Computed values

According to r2SCAN+D3(BJ), substitutional zinc on the tellurium site (ZnTe) (6-fold site) in O₉Te₄ [R3̄, #148] (site fraction 1/8) has a lattice parameter a of 9.359 angstrom, a c-axis lattice parameter of 13.93 angstrom, an average distance from the dopant site to its 6 nearest neighbors of 2.007 angstrom and a change in cell volume per atom of -2.915 %.
According to GGA-PBEsol, ordered Ge₀.₁₂₅Si₀.₈₇₅ [P1, #1] has a lattice parameter a of 3.872 angstrom, a length of lattice vector b of 8.639 angstrom and a c-axis lattice parameter of 10.23 angstrom.
At the r²SCAN level, substitutional lutetium on the yttrium site (LuY) in CaCu5-type Fe₅Y [P6/mmm, #191] (site fraction 1/6) shows a lattice parameter a of 5.119 angstrom, a c-axis lattice parameter of 3.931 angstrom, an average distance from the dopant site to its 18 nearest neighbors of 3.115 angstrom and a change in cell volume per atom of -0.516 %.
When MnSnSr (P4/nmm) is measured, a = 4.65, c = 7.74 Å (diffraction). At the r²SCAN level, MnSnSr [P4/nmm, #129] shows a lattice parameter a of 4.677 angstrom and a c-axis lattice parameter of 7.697 angstrom.
At the GGA-PBEsol level, C substituting for B (6-fold site) in TaFeB [P31m] (1 in 9) shows a lattice parameter a of 5.896 angstrom, a c-axis lattice parameter of 3.177 angstrom, an average distance from the dopant site to its 6 nearest neighbors of 2.057 angstrom and a change in cell volume per atom of -0.401 %.
At the r²SCAN level, BIr₄Mg₂Sc₂ [I4/mmm, #139] shows a lattice parameter a of 6.023 angstrom and a c-axis lattice parameter of 7.525 angstrom.
At the r²SCAN level, substitutional aluminum on the boron site (AlB) in BCuSSe [I2₁2₁2₁, #24] (site fraction 1/10) shows a lattice parameter a of 5.070 angstrom, a length of lattice vector b of 5.250 angstrom, a c-axis lattice parameter of 9.520 angstrom, an average distance from the dopant site to its 4 nearest neighbors of 2.288 angstrom and a change in cell volume per atom of 2.793 %.
According to GGA-PBEsol, Al₃CoRu₂ [P4/nmm, #129] has a lattice parameter a of 4.141 angstrom, a c-axis lattice parameter of 8.812 angstrom, a density ρ of 7.516 g/cc, a mean nearest-neighbour (NN) spacing of 2.530 angstrom and a smallest interatomic separation of 2.520 angstrom.